Simulation summary

| Formula | Space group | System | Theory | Remark | Result | expt. |
|---|---|---|---|---|---|---|
| KSnBi | P63mc | - | GGA-PBEsol | - | GH 12.33 GPa; E_Hill 31.04 GPa; second-order elastic constant C11 42.79 GPa; second-order elastic constant C12 16.35 GPa; second-order elastic constant C13 12.89 GPa; second-order elastic constant C33 28.08 GPa | - |
| cubic GaSb | - | -1.2% isotropic strain within the (001) plane | GGA-PBEsol | - | GH 31.13 GPa; E_Hill 78.62 GPa; strain energy 2.329 meV/atom; direction-averaged in-plane stress σip (positive for tension) -1.045 GPa; isotropic Poisson ratio (VRH) 0.263; polycrystalline longitudinal sound velocity 4.137 km/s | unstrained GaSb (F-43m): shear modulus = 34.2 GPa (isotropic average of measured elastic constants), longitudinal speed of sound = 4.3 km/s; unstrained GaSb (sphalerite, F-43m): Young's modulus = 76 GPa, Poisson's ratio = 0.3 |
| C3Hf2Ti | P-3m1 | - | PET-OMAD-S (machine-learned potential) | - | GH 167.8 GPa; E_Hill 404.9 GPa; second-order elastic constant C11 449.4 GPa; second-order elastic constant C12 118.6 GPa; second-order elastic constant C13 126.8 GPa; second-order elastic constant C33 424.9 GPa | - |
| fcc H2Sc | - | - | PET-OMAD-S (machine-learned potential) | - | GH 58.29 GPa; E_Hill 145.3 GPa; second-order elastic constant C11 154.6 GPa; second-order elastic constant C12 66.16 GPa; second-order elastic constant C44 70.17 GPa; isotropic Poisson ratio (VRH) 0.247 | - |
| Al2GaP3 | I-4m2 | - | GGA-PBEsol | - | GH 47.97 GPa; E_Hill 121.4 GPa; second-order elastic constant C11 159.9 GPa; second-order elastic constant C12 34.79 GPa; second-order elastic constant C13 64.19 GPa | - |
| B20 CoSi | P213 | - | GGA-PBEsol | - | GH 128.0 GPa; E_Hill 326.4 GPa; second-order elastic constant C11 407.2 GPa; second-order elastic constant C12 158.6 GPa; second-order elastic constant C44 130.6 GPa; isotropic Poisson ratio (VRH) 0.275 | C11 = 345.3 GPa (single crystal, 300 K), C12 = 131.3 GPa (single crystal, 300 K), C44 = 118.5 GPa (single crystal, 6.5 K, sound velocities) |
| zinc-blende ZnS | F-43m | - | DFT-LDA | - | GH 37.43 GPa; E_Hill 98.14 GPa; second-order elastic constant C11 116.7 GPa; second-order elastic constant C12 71.44 GPa; second-order elastic constant C44 52.43 GPa | shear modulus = 33 GPa (cubic, 293 K, polycrystal average from single-crystal data), Young's modulus = 73.8 GPa (multispectral grade, hot isostatically pressed), C11 = 102 GPa (cubic), C12 = 65.3 GPa (zincblende, 300 K), C44 = 45.1 GPa (cubic, single crystal, 302 K) |
| Mg3Sb2 | P-3m1 | at 3 GPa | GGA-PBEsol | - | GH 22.37 GPa; E_Hill 59.41 GPa; second-order elastic constant C11 88.29 GPa; second-order elastic constant C12 51.94 GPa; second-order elastic constant C13 35.39 GPa; second-order elastic constant C33 95.62 GPa | Mg3Sb2 (P-3m1) at ambient pressure: shear modulus = 15.7 GPa (resonant ultrasound spectroscopy), Young's modulus = 41 GPa (approximate value) |
| fcc Ca | - | at a pressure of 3 GPa | PET-OMAD-S (machine-learned potential) | - | GH 10.05 GPa; E_Hill 26.68 GPa; second-order elastic constant C11 30.75 GPa; second-order elastic constant C12 23.24 GPa; second-order elastic constant C44 18.94 GPa; isotropic Poisson ratio (VRH) 0.327 | Ca (Fm-3m) at ambient pressure: C11 = 22.8 GPa (single crystal), C12 = 16 GPa (single crystal), Poisson's ratio = 0.31 (polycrystal, 295 K); Ca (fcc, Fm-3m) at ambient pressure: shear modulus = 7.36 GPa (298 K, annealed), C44 = 16.3 GPa (single crystal, 295 K); Ca (α (fcc), Fm-3m) at ambient pressure: Young's modulus = 19.6 GPa |
| Co2RhAl3 | P-3m1 | - | PET-OMAD-S (machine-learned potential) | - | GH 98.53 GPa; E_Hill 250.8 GPa; highest Γ-point phonon frequency of the simulation cell 366.9 cm⁻¹; ΔH_mix relative to CoAl (Pm-3m) and RhAl (Pm-3m) 25.28 meV/atom; isotropic Poisson ratio (VRH) 0.273; polycrystalline longitudinal sound velocity 6.712 km/s | - |
| O4SiSn | I-4 | - | GGA-PBEsol | - | GH 13.11 GPa; E_Hill 32.04 GPa; second-order elastic constant C11 45.83 GPa; second-order elastic constant C12 -6.17 GPa; second-order elastic constant C13 15.39 GPa | - |
| 6H-CSi | P63mc | - | PET-OMAD-S (machine-learned potential) | - | GH 175.8 GPa; E_Hill 413.6 GPa; energy difference ΔE with respect to the zincblende phase 1.54 meV/atom; isotropic Poisson ratio (VRH) 0.176; empirical Vickers hardness estimate 26.55 GPa; polycrystalline longitudinal sound velocity 11.79 km/s | shear modulus = 194 GPa (6H, ceramic, representative of fully dense polycrystal), Young's modulus = 410 GPa (α (mainly 6H), ceramic, 99.3% dense, sintered with 3700 ppm B, minor graphite), Poisson's ratio = 0.16 (α (mainly 6H), ceramic, pressureless sintered with B, residual graphite, density 3.163 g/cm3, ultrasonic wave speeds), Knoop hardness = 2480 kgf/mm² (6H), longitudinal speed of sound = 13260 m/s (6H, 300 K) |
| AlBP2 | P-4m2 | uniaxially strained by -2% along [100] | GGA-PBEsol | - | GH 75.14 GPa; E_Hill 186.8 GPa; strain energy 4.280 meV/atom; applied uniaxial stress (σ > 0 for tension) -4.276 GPa; isotropic Poisson ratio (VRH) 0.243 | - |
| scheelite-type CaMoO4 | I41/a | - | GGA-PBEsol | - | GH 36.53 GPa; E_Hill 95.44 GPa; second-order elastic constant C11 144.5 GPa; second-order elastic constant C12 65.42 GPa; second-order elastic constant C13 49.21 GPa | shear modulus = 39.9 GPa (powellite, single crystal, 298 K, isotropic average), Young's modulus = 103 GPa, C11 = 145 GPa (tetragonal, single crystal, 298 K), C12 = 64.8 GPa (single crystal, 293 K), C13 = 46.6 GPa (tetragonal, single crystal, 298 K) |
| BeO | P42/mnm | +2.25% shear strain between [100] and [001] | GGA-PBEsol | - | GH 127.9 GPa; E_Hill 317.9 GPa; strain energy 1.457 meV/atom; shearing stress (τ) 2.902 GPa; isotropic Poisson ratio (VRH) 0.243 | unstrained BeO (P63mc): Young's modulus = 345 GPa (ceramic, 99.5% pure), Poisson's ratio = 0.26 (ceramic, 99.5% BeO); unstrained BeO (bromellite, P63mc): shear modulus = 162 GPa (298 K) |
| Ge2HfV | P4/mmm | - | r²SCAN | not the ground state; doubtful | GH 39.28 GPa; E_Hill 105.5 GPa; second-order elastic constant C11 154.6 GPa; second-order elastic constant C12 124.0 GPa; second-order elastic constant C13 42.14 GPa; second-order elastic constant C33 282.4 GPa | - |